When bcc cobalt metal is calculated with PBE, the cell volume per atom is 11.1 Å³/atom. In experiments on Co (Fm-3m), the volume is 11.13 Å³/atom (291 K, diffraction).

When B3 zinc(II) oxide is calculated with rigid-ion Morse (force field), the cell volume per atom is 11.7 Å³/atom. As measured, ZnO (P63mc) has a volume of 11.80 Å³/atom (diffraction).

We ran SevenNet-l3i5 (machine-learned potential) on MgZn2O3 (I-4m2) (-1.2% biaxial strain in the (001) plane) and found that its cell volume per atom is 12.3 Å³/atom.

When K2Na2OI2 (I4/mmm) (at 4 GPa) is calculated with PBEsol, the cell volume per atom is 26.0 Å³/atom.

When vanadium(IV) oxide (VO$_{2}$) (I4$_{1}$/amd) (at 3 GPa) is calculated with PBE, the cell volume per atom is 10.8 Å³/atom. In the lab, VO2 (P21/c) at ambient pressure shows a volume of 9.79 Å³/atom (diffraction).

When CoCu$_{3}$ (Pmmm) (+1% biaxial strain in the (001) plane) is calculated with PBEsol, the cell volume per atom is 11.3 Å³/atom.

We ran PET-OMat-S (machine-learned potential) on InGa2P3 (I-4m2) (+1.5% biaxial strain in the (110) plane) and found that its cell volume per atom is 23.0 Å³/atom.

We ran PBEsol on Fe2Pb (P63/mmc) and found that its cell volume per atom is 15.2 Å³/atom.

We ran rev-vdW-DF2 on MoReS$_{2}$Se$_{2}$ (P-6m2) and found that its cell volume per atom is 18.7 Å³/atom.

We ran r²SCAN on ordered Ge$_{0.5}$Si$_{0.5}$O$_{2}$ (C222$_{1}$) and found that its cell volume per atom is 14.3 Å³/atom.

We ran PBEsol on ordered PtGe$_{0.5}$Si$_{0.5}$ (Pmc2$_{1}$) and found that its cell volume per atom is 15.6 Å³/atom.

We ran PBE on IrCuAl6 (P-6m2) (at 6 GPa) and found that its cell volume per atom is 14.9 Å³/atom.

We ran PBEsol on HfCo$_{3}$ (R-3m) and found that its cell volume per atom is 12.4 Å³/atom.

When LiCu2 (P6/mmm) is calculated with PBE+D3(BJ), the cell volume per atom is 12.1 Å³/atom.

We ran PBE on Al$_{3}$PAsSb (P3m1) (-1% uniaxial strain along [11-20]) and found that its cell volume per atom is 24.6 Å³/atom.

When Ba$_{3}$SrSn$_{4}$O$_{12}$ (Pmm2) (+1.2% uniaxial strain along [100]) is calculated with rigid-ion Morse (force field) (remark: doubtful), the cell volume per atom is 14.0 Å³/atom.

We ran PBE on FeO (C2/m) and found that its cell volume per atom is 10.1 Å³/atom. Experimentally, FeO (R-3m) has a volume of 10.05 Å³/atom (10 K, diffraction).

We ran PBEsol on LuRu3Si2 (P6/mmm) and found that its cell volume per atom is 15.5 Å³/atom.

We ran PBEsol on cobalt sulphate (CoSO$_{4}$) (Cmcm) and found that its cell volume per atom is 10.9 Å³/atom. As measured, CoSO4 (Pnma) has a volume of 11.45 Å³/atom (diffraction).

We ran PET-OMAD-S (machine-learned potential) on cubic potassium cadmium trifluoride (Pm-3m) and found that its cell volume per atom is 16.9 Å³/atom. In experiments on KCdF3 (Pnma), the volume is 16.13 Å³/atom (diffraction).

We ran SCAN on SiGe (P-6m2) (at 0.5 GPa) and found that its cell volume per atom is 21.2 Å³/atom.

We ran SevenNet-l3i5 (machine-learned potential) on Lu$_{2}$Ge$_{2}$O$_{5}$ (P-3m1) (at 4 GPa) and found that its cell volume per atom is 13.6 Å³/atom.

We ran LDA on ferrous sulfide (FeS) (P4/nmm) and found that its cell volume per atom is 15.2 Å³/atom. Measurements on FeS (P4/nmm) find a volume of 17.03 Å³/atom (298 K, diffraction).

When SnSi$_{2}$O$_{6}$ (C2) (-2.4% biaxial strain in the (010) plane) is calculated with rigid-ion Morse (force field) (remark: doubtful: it relaxed to a cell whose proportions differ from the given one's by over 8%), the cell volume per atom is 14.2 Å³/atom.